DFT results

formula, space group, functional, remark, volume [Å³/atom], experiment
SrBePH, "P3m1, #156", DFT-r2SCAN, -, 15.3, -
Sc2ZrZnCu2Al3, "Amm2, #38", PET-OMat-S (machine-learned potential), -, 17.1, -
PbSi5C4Ge2, "P3m1, #156", HSE12s, -, 14.5, -
Zr3MnO, Pm-3m, PBEsol+U, doubtful, 17.4, -
cubic zirconia, "Fm-3m, #225", PET-OMAD-S (machine-learned potential), -, 10.8, volume = 10.99 Å³/atom (diffraction)
Mg3BeO4, "P6_3mc, #186", mBEEF, -, 10.4, -
HfAu5, "P-62m, #189", PET-OMat-S (machine-learned potential), -, 18.2, -
BaCa4Te5, "C2/m, #12", DFT-PBEsol, -, 33.2, -
Cu3Sc3SiSe8, "P-4, #81", PET-OMAD-S (machine-learned potential), -, 23.8, -
RuRh4Al5, "P4/m, #83", MACE-MPA-0 (machine-learned potential), -, 13.5, -
Ti2Pt3Ga, "P4/mmm, #123", DFT-HSE06, -, 15.4, -
zinc selenide, -, r²SCAN+D3(BJ), -, 22.4, volume = 22.76 Å³/atom (diffraction)
Hg4SeTe3, "P3m1, #156", revPBE0, -, 34.6, -
La2InGaO6, "R-3, #148", DFT (LDA), -, 12.4, -
2H-copper aluminum oxide, -, r²SCAN+D3(BJ)-ATM, -, 9.8, volume = 9.99 Å³/atom (diffraction)
Pd3Se2, "R32, #155", r²SCAN+SOC, -, 18.9, -